CoAgSn2 [#164] by DFT-PBEsol -> bulk modulus 101 GPa
TaNb2B6 [#166] by PET-OMAD-S (machine-learned potential) -> volume 9.1 Å³ per atom
K2NaTaO8 [#121] by DFT-r2SCAN -> volume 13.9 Å³ per atom
Pt2Mo-type VNi2 by GAM -> volume 11.5 Å³ per atom [measured: volume = 11.57 Å³/atom (diffraction)]
Sc3BiSeTe5 [#8], (100) plane strained biaxially by +2% by optB88-vdW -> computed smallest direct gap 0.673 eV
rhombohedral KNbO3 [R3m], +0.5% biaxial strain in the (10-10) plane by DFT-r2SCAN -> lattice constant c 7.017 Å, density 4.571 g/cm³, mean distance to the nearest neighbour 2.064 Å, shortest distance from O to its first shell of neighbours 1.881 Å, longest distance from O to its first shell of neighbours 2.175 Å, strain normal to the (10-10) plane -0.455 % [measured: unstrained KNbO3 (distorted perovskite, Amm2): density = 4.62 g/cm³]
LaGe5 [Immm] by r2SCAN+SOC -> density of states within about 0.2 eV of the Fermi level 0.402 states/eV per atom
CsTlK2I4 [P2/m] by r2SCAN+rVV10 -> computed band gap 3.79 eV
Sr2PdAl [#160] by DFT-PBEsol -> volume 33.1 Å³ per atom
YPtNi [#74] by DFT-PBEsol -> transverse speed of sound in a polycrystal 2.500 km/s, elastic Debye temperature 326.8 K
Hf2AgNi [#38] by DFT (LDA) -> volume 16.9 Å³ per atom
RuNi8 [#139] by PBEsol+SOC -> net moment 0.62 μB per atom